First-principles data

| Compound | Symmetry | Case | Method | Remark | Result | lab value |
|---|---|---|---|---|---|---|
| L12 AgCu3 | Pm-3m | in the PdCu3 lattice | DFT-PBEsol | doubtful: the k-mesh, or the interpolation on it, may be too coarse | average DOS within approximately ±0.2 eV of the Fermi level 0.323 states/eV per atom; mean carrier speed at the Fermi energy 8.836 10⁵ m/s | - |
| NiPtSn8 | C222 | - | MGGAC | - | average DOS within approximately ±0.2 eV of the Fermi level 0.355 states/eV per atom | - |
| monoclinic TlInSe | C2/m | - | DFT-PBEsol | - | average DOS within approximately ±0.2 eV of the Fermi level 0.236 states/eV per atom | - |
| monoclinic CoNi4Cu3 | P2/m | ε_biax = -1% in the (001) plane | HISS | doubtful: the run may have ended in a false, metastable or unconverged electronic or spin state | average DOS within approximately ±0.2 eV of the Fermi level 0.237 states/eV per atom; spin polarization P close to the Fermi level -14.88 %; max. atomic spin moment ms 2.273 μ_B; strain energy 2.072 meV/atom | - |
| TaRu3 | Pmm2 | - | LDA (VWN) | - | average DOS within approximately ±0.2 eV of the Fermi level 0.969 states/eV per atom; mean carrier speed at the Fermi energy 3.727 10⁵ m/s | - |
| Heusler TaCo2Al | - | - | MVS | - | average DOS within approximately ±0.2 eV of the Fermi level 0.207 states/eV per atom; mean carrier speed at the Fermi energy 4.496 10⁵ m/s; spin polarization P close to the Fermi level 99.02 %; max. atomic spin moment ms 1.181 μ_B | ordered moment 0.75 μB (for Co) |
| tetragonal Ir3Pd5 | P4/mmm | - | r²SCAN+rVV10 | - | average DOS within approximately ±0.2 eV of the Fermi level 1.531 states/eV per atom | - |
| tetragonal FeZr2Ga2 | P4/mbm | in the FeTi2Ga2 lattice | rSCAN | - | average DOS within approximately ±0.2 eV of the Fermi level 0.521 states/eV per atom; spin polarization P close to the Fermi level 1.34 %; max. atomic spin moment ms 2.176 μ_B | - |
| NbV4Pd5 | P4/mmm | - | DFT (LDA) | - | average DOS within approximately ±0.2 eV of the Fermi level 1.006 states/eV per atom | - |
| monoclinic VMo2S4 | C2/m | uniaxial strain ε = +2.4% along [001] | DFT-PBEsol | - | average DOS within approximately ±0.2 eV of the Fermi level 0.540 states/eV per atom; spin polarization P close to the Fermi level -7.72 %; max. atomic spin moment ms 1.290 μ_B; strain energy 4.876 meV/atom; uniaxial tensile stress (negative in compression) 4.414 GPa | - |
| monoclinic PbSn2ZnTe4 | P2/m | - | DFT-r2SCAN | - | average DOS within approximately ±0.2 eV of the Fermi level 0.159 states/eV per atom | - |
| orthorhombic ScSiGe | Cmcm | - | DFT-PBEsol | doubtful | average DOS within approximately ±0.2 eV of the Fermi level 0.375 states/eV per atom | - |
| tetragonal MgRuCo2C | P4/mmm | ε_biax = -3% in the (001) plane | DFT (LDA) | - | average DOS within approximately ±0.2 eV of the Fermi level 0.847 states/eV per atom; max. atomic spin moment ms 0.000 μ_B; strain energy 36.26 meV/atom; average in-plane stress (tensile positive) -19.15 GPa | - |
| monoclinic PdNiSn2 | P2_1/m | at a pressure of 6 GPa | r²SCAN+SOC | - | average DOS within approximately ±0.2 eV of the Fermi level 0.281 states/eV per atom | - |
| C40 TiSi2 | - | - | revTPSS | - | average DOS within approximately ±0.2 eV of the Fermi level 0.393 states/eV per atom | - |
| monoclinic Nb2Au | C2/m | - | DFT-r2SCAN | - | average DOS within approximately ±0.2 eV of the Fermi level 0.865 states/eV per atom; G_Hill 52.26 GPa; aggregate Young's modulus Y (VRH) 142.6 GPa; VRH Poisson's ratio 0.365; speed of sound (longitudinal, polycrystalline) 4.543 km s⁻¹; shear sound speed (polycrystalline) 2.097 km s⁻¹ | - |
| tetragonal CoPtPdNi5 | P4/mmm | uniaxial strain ε = +1% along [110] | DFT-PBEsol | - | average DOS within approximately ±0.2 eV of the Fermi level 1.415 states/eV per atom; spin polarization P close to the Fermi level -69.38 %; max. atomic spin moment ms 1.868 μ_B; strain energy 0.796 meV/atom; uniaxial tensile stress (negative in compression) 2.241 GPa | - |
| trigonal LaRh2O6 | P-31m | - | DFT-r2SCAN | - | average DOS within approximately ±0.2 eV of the Fermi level 0.283 states/eV per atom; spin polarization P close to the Fermi level -78.09 %; max. atomic spin moment ms 0.814 μ_B | - |
| orthorhombic TaIr2 | Cmmm | uniaxial strain ε = -4.5% along [100] | vdW-DF2 | - | average DOS within approximately ±0.2 eV of the Fermi level 0.512 states/eV per atom | - |
| Hf2Zr2N3 | R3m | -1.6% uniaxial strain along [0001] | DFT-r2SCAN | - | average DOS within approximately ±0.2 eV of the Fermi level 0.627 states/eV per atom; strain energy 3.641 meV/atom; uniaxial tensile stress (negative in compression) -5.405 GPa | - |
| rhombohedral TiWS3Se | R3m | - | GFN1-xTB (tight binding) | doubtful: it relaxed to a cell whose proportions differ from the given one's by over 8% | average DOS within approximately ±0.2 eV of the Fermi level 0.741 states/eV per atom; G_Hill 24.18 GPa; aggregate Young's modulus Y (VRH) 64.00 GPa; C11 164.1 GPa; C12 42.70 GPa; C13 18.34 GPa | - |
| rhombohedral TaW6Al | R-3m | - | DFT-HSE06 | - | average DOS within approximately ±0.2 eV of the Fermi level 0.460 states/eV per atom; G_Hill 121.0 GPa; aggregate Young's modulus Y (VRH) 317.8 GPa; C11 473.9 GPa; C12 212.2 GPa; C13 171.5 GPa | - |
| SrIr2Si2 | I4/mmm | -3% uniaxial strain along [100] | vdW-DF-C09 | - | average DOS within approximately ±0.2 eV of the Fermi level 0.294 states/eV per atom; strain energy 11.26 meV/atom; uniaxial tensile stress (negative in compression) -6.630 GPa | - |
| cubic MgHfNi4 | F-43m | - | DFT-r2SCAN | - | average DOS within approximately ±0.2 eV of the Fermi level 0.666 states/eV per atom | - |
| orthorhombic Ti2CuAl | Pmmm | at a pressure of 16 GPa | DFT (LDA) | - | average DOS within approximately ±0.2 eV of the Fermi level 0.810 states/eV per atom | - |
| MoReS4 | - | atomically thin sheet | DFT-r2SCAN | - | average DOS within approximately ±0.2 eV of the Fermi level 0.563 states/eV per atom | - |
| NbAg3 | P4/nmm | -1.5% uniaxial strain along [001], other dimensions held | DFT-PBEsol | - | average DOS within approximately ±0.2 eV of the Fermi level 0.436 states/eV per atom; strain energy 2.489 meV/atom; uniaxial tensile stress (negative in compression) -2.932 GPa | - |
| rhombohedral TiNb2Mo4 | R3m | - | DFT-r2SCAN | - | average DOS within approximately ±0.2 eV of the Fermi level 1.004 states/eV per atom | - |
| rhombohedral AlGa4Sb3As2 | R3m | - | r²SCAN-L | - | average DOS within approximately ±0.2 eV of the Fermi level 0.029 states/eV per atom | - |
| TiTa4W5 | P4/mmm | - | LAK | - | average DOS within approximately ±0.2 eV of the Fermi level 0.905 states/eV per atom | - |
| orthorhombic HfRh5 | Cmmm | ε_biax = +0.5% in the (001) plane | HSE12s | - | average DOS within approximately ±0.2 eV of the Fermi level 0.683 states/eV per atom; strain energy 0.934 meV/atom; average in-plane stress (tensile positive) 1.981 GPa | - |
| monoclinic RhCo6 | C2/m | - | r²SCAN-L | - | average DOS within approximately ±0.2 eV of the Fermi level 1.044 states/eV per atom; spin polarization P close to the Fermi level -69.77 %; max. atomic spin moment ms 1.757 μ_B | - |